First-principles data

When GeNi2Si (Pmn21, no. 31) (+2% isotropic strain within the (010) plane) is calculated with DFT (PBEsol), the a is 3.424 Å, the cell parameter along the b axis is 5.167 Å, the c-axis length is 5.762 Å, the volumetric mass density is 7.106 g/cm^3, the average nearest-neighbor distance is 2.303 Å and the smallest first-neighbour distance of nickel is 2.267 Å. When NaZn2 (P6/mmm, no. 191) (P = 16 GPa) is calculated with DFT (PBEsol), the a is 4.367 Å, the c-axis length is 2.561 Å, the volumetric mass density is 6.037 g/cm^3, the average nearest-neighbor distance is 2.534 Å, the smallest first-neighbour distance of sodium is 2.561 Å and the longest Na–X distance (X = first-shell neighbor) is 2.828 Å. We ran DFT (PBE) on Si2TmV (I41/amd, no. 141) and found that its a is 3.896 Å and its c-axis length is 36.03 Å. When RbFeF4 (P4/mmm) (+3% biaxial strain in the (001) plane) is calculated with DFT (r2SCAN), the a is 3.999 Å, the c-axis length is 6.320 Å, the volumetric mass density is 3.571 g/cm^3, the average nearest-neighbor distance is 2.117 Å, the smallest first-neighbour distance of rubidium is 3.110 Å and the longest Rb–X distance (X = first-shell neighbor) is 3.110 Å. When AlN3W2 (Immm, no. 71) (P = 8 GPa) is calculated with DFT (PBEsol), the a is 2.808 Å, the cell parameter along the b axis is 4.126 Å, the c-axis length is 9.553 Å, the volumetric mass density is 13.11 g/cm^3, the average nearest-neighbor distance is 2.014 Å and the smallest first-neighbour distance of tungsten is 2.105 Å. When Fe2HfO6Zn (R3, no. 146) is calculated with DFT (PBE), the a is 5.208 Å, the c-axis length is 14.06 Å, the volumetric mass density is 6.809 g/cm^3, the average nearest-neighbor distance is 1.971 Å, the smallest first-neighbour distance of oxygen is 1.949 Å and the longest O–X distance (X = first-shell neighbor) is 2.258 Å. We ran DFT (PBEsol) on Fe4MnNi5 (P2/m, no. 10) and found that its a is 6.067 Å, its cell parameter along the b axis is 2.457 Å, its c-axis length is 7.505 Å, its volumetric mass density is 8.854 g/cm^3, its average nearest-neighbor distance is 2.455 Å and its angle between the a and c axes of the conventional cell is 106.6 deg. We ran DFT (r2SCAN) on O2SeSr3 (P-3m1, no. 164) and found that its a is 3.893 Å, its c-axis length is 9.688 Å, its volumetric mass density is 4.883 g/cm^3 and its average nearest-neighbor distance is 2.719 Å. We ran DFT-LDA on CNTiV (R3m, no. 160) and found that its a is 2.925 Å, its c-axis length is 14.39 Å, its volumetric mass density is 5.829 g/cm^3, its average nearest-neighbor distance is 2.057 Å, its smallest first-neighbour distance of carbon is 2.035 Å and its longest C–X distance (X = first-shell neighbor) is 2.085 Å. We ran DFT (PBEsol) on CoPd (R-3m, no. 166) (P = 3 GPa) and found that its a is 2.626 Å, its c-axis length is 12.62 Å, its volumetric mass density is 10.93 g/cm^3, its average nearest-neighbor distance is 2.593 Å, its smallest first-neighbour distance of palladium is 2.593 Å and its longest Pd–X distance (X = first-shell neighbor) is 2.626 Å. When a 2D form of HfS12Sn4Zr (uniaxial strain ε_xx = +4%, x ∥ shortest lattice vector) is calculated with DFT (PBE), the a is 7.655 Å, the cell parameter along the b axis is 9.727 Å, the average nearest-neighbor distance is 2.588 Å, the geometric thickness (center to center of the outermost atoms) is 2.929 Å, the smallest first-neighbour distance of hafnium is 2.577 Å and the longest Hf–X distance (X = first-shell neighbor) is 2.591 Å. We ran DFT (PBEsol) on AsIn2P (R3m, no. 160) and found that its a is 4.230 Å, its c-axis length is 41.45 Å, its volumetric mass density is 5.205 g/cm^3 and its average nearest-neighbor distance is 2.575 Å. When BaO6Ti3 (P4/mmm, no. 123) is calculated with DFT (PBE), the a is 3.954 Å, the c-axis length is 7.781 Å, the volumetric mass density is 5.146 g/cm^3 and the average nearest-neighbor distance is 2.094 Å. When Cr2O7Sc2 (I41/amd, no. 141) is calculated with PBE+U, the a is 6.890 Å and the c-axis length is 9.752 Å. We ran DFT (PBEsol) on AsNi2P (Amm2, no. 38) (-1.5% isotropic strain within the (001) plane) and found that its a is 4.835 Å, its cell parameter along the b axis is 3.442 Å, its c-axis length is 18.53 Å, its volumetric mass density is 7.215 g/cm^3, its average nearest-neighbor distance is 2.317 Å and its smallest first-neighbour distance of phosphorus is 2.264 Å. When layered perovskite MoO4Sr2 (I4/mmm, no. 139) (under uniaxial strain of -1.2% in the [110] direction) is calculated with DFT (PBEsol), the a is 3.864 Å, the c-axis length is 12.83 Å, the volumetric mass density is 5.812 g/cm^3, the average nearest-neighbor distance is 2.114 Å, the smallest first-neighbour distance of molybdenum is 1.932 Å and the longest Mo–X distance (X = first-shell neighbor) is 2.100 Å. As measured, unstrained MoO4Sr2 (K2MgF4 type, I4/mmm) has a = 3.92, c = 12.84 Å. We ran DFT (PBEsol) on C4GeSi4Sn (Imm2, no. 44) (+3% isotropic strain within the (001) plane) and found that its a is 3.370 Å, its cell parameter along the b axis is 3.371 Å, its c-axis length is 23.65 Å, its volumetric mass density is 4.347 g/cm^3, its average nearest-neighbor distance is 2.007 Å and its smallest first-neighbour distance of tin is 2.152 Å. When Co2PtNiSi4 (Pm) (+1% biaxial strain in the (010) plane) is calculated with DFT (PBEsol), the a is 5.222 Å, the cell parameter along the b axis is 3.258 Å, the c-axis length is 5.848 Å, the volumetric mass density is 8.079 g/cm^3, the average nearest-neighbor distance is 2.287 Å and the smallest first-neighbour distance of silicon is 2.228 Å. When SSeSn (P3m1, no. 156) (-0.8% isotropic strain within the (0001) plane) is calculated with PBE+D3(BJ), the a is 3.716 Å, the c-axis length is 23.88 Å, the volumetric mass density is 5.343 g/cm^3, the average nearest-neighbor distance is 2.637 Å, the smallest first-neighbour distance of tin is 2.592 Å and the longest Sn–X distance (X = first-shell neighbor) is 2.698 Å. We ran DFT (PBEsol) on KLaO6Ti2 (P4/mmm, no. 123) and found that its a is 3.886 Å, its c-axis length is 7.805 Å, its volumetric mass density is 5.208 g/cm^3 and its average nearest-neighbor distance is 2.092 Å. When hexagonal GaInO3 (P63/mmc, no. 194) (under uniaxial strain of +3% in the [0001] direction) is calculated with DFT (PBEsol), the a is 3.300 Å, the c-axis length is 12.43 Å, the volumetric mass density is 6.588 g/cm^3, the average nearest-neighbor distance is 2.005 Å, the smallest first-neighbour distance of oxygen is 1.906 Å and the longest O–X distance (X = first-shell neighbor) is 2.200 Å. Measurements on unstrained GaInO3 (P63/mmc) find a = 3.31, c = 12.039 Å (database record of J. Inorg. Nucl. Chem. 30). We ran DFT-LDA on O4PbTi (Cmmm, no. 65) (+2.4% isotropic strain within the (001) plane) and found that its a is 6.901 Å, its cell parameter along the b axis is 6.924 Å, its c-axis length is 3.081 Å, its volumetric mass density is 7.199 g/cm^3, its average nearest-neighbor distance is 2.000 Å and its smallest first-neighbour distance of titanium is 1.971 Å. We ran DFT (PBE) on Al3GaN6Sc2 (C2/m, no. 12) (ordering with C2/m symmetry, 43% of pairs unlike) and found that its a is 9.481 Å, its cell parameter along the b axis is 4.330 Å, its c-axis length is 6.044 Å, its volumetric mass density is 4.576 g/cm^3 and its average nearest-neighbor distance is 2.071 Å. When SbSI (antimony sulfoiodide) (Pnma, no. 62) is calculated with PBE+D3(BJ), the a is 8.433 Å, the cell parameter along the b axis is 4.056 Å, the c-axis length is 10.10 Å, the volumetric mass density is 5.395 g/cm^3, the average nearest-neighbor distance is 2.711 Å and the smallest first-neighbour distance of antimony is 2.507 Å. In experiments on it, a = 8.52, b = 4.1, c = 10.13 Å (diffraction, on the paper's own axes) and the density is 5.33 g/cm³ (308 K, X-ray). When ZnSiO3 (zinc metasilicate) (Ibam, no. 72) is calculated with DFT (PBEsol), the a is 9.373 Å, the cell parameter along the b axis is 10.92 Å, the c-axis length is 5.497 Å, the volumetric mass density is 3.341 g/cm^3, the average nearest-neighbor distance is 1.691 Å and the smallest first-neighbour distance of oxygen is 1.628 Å. Experiment gives ZnSiO3 (amorphous) a density of 3.86 g/cm³ (glass). We ran DFT (PBEsol) on MnRbSb (P4/nmm, no. 129) (-1.5% isotropic strain within the (001) plane) and found that its a is 4.497 Å, its c-axis length is 8.708 Å, its volumetric mass density is 4.944 g/cm^3, its average nearest-neighbor distance is 2.981 Å, its smallest first-neighbour distance of antimony is 2.709 Å and its longest Sb–X distance (X = first-shell neighbor) is 2.709 Å. In experiments on unstrained MnRbSb (P4/nmm), a = 4.717 Å (powder, 9.9 K, neutron diffraction). When AuCuSn2 (Pnnm, no. 58) (under uniaxial strain of -1% in the [001] direction) is calculated with DFT (PBE), the a is 5.331 Å, the cell parameter along the b axis is 7.462 Å, the c-axis length is 4.349 Å, the volumetric mass density is 9.560 g/cm^3, the average nearest-neighbor distance is 2.719 Å and the smallest first-neighbour distance of gold is 2.665 Å. When a 2D form of MoS2Te2W is calculated with DFT (PBE), the a is 3.217 Å, the cell parameter along the b axis is 6.294 Å, the average nearest-neighbor distance is 2.543 Å, the geometric thickness (center to center of the outermost atoms) is 3.466 Å, the smallest first-neighbour distance of sulfur is 2.375 Å and the longest S–X distance (X = first-shell neighbor) is 2.419 Å. We ran DFT (PBE) on GeSb (germanium antimonide) (Fm-3m, no. 225) and found that its a is 5.811 Å, its volumetric mass density is 6.581 g/cm^3, its average nearest-neighbor distance is 2.905 Å and its smallest separation between any germanium atom and another atom is 2.905 Å. When HfO8TiZr2 (P-4m2, no. 115) is calculated with DFT (PBE), the a is 3.566 Å, the c-axis length is 10.55 Å, the volumetric mass density is 6.648 g/cm^3, the average nearest-neighbor distance is 2.031 Å, the smallest first-neighbour distance of zirconium is 2.041 Å and the longest Zr–X distance (X = first-shell neighbor) is 2.051 Å. We ran PBE+U on F4NiSn (C2/c, no. 15) and found that its a is 9.895 Å, its cell parameter along the b axis is 5.987 Å, its c-axis length is 12.96 Å and its angle between the a and c axes of the conventional cell is 95.80 deg. When HfO4V (Cmmm, no. 65) is calculated with DFT (PBEsol), the a is 6.527 Å, the cell parameter along the b axis is 6.590 Å, the c-axis length is 3.080 Å, the volumetric mass density is 7.356 g/cm^3, the average nearest-neighbor distance is 1.951 Å and the smallest first-neighbour distance of hafnium is 2.049 Å.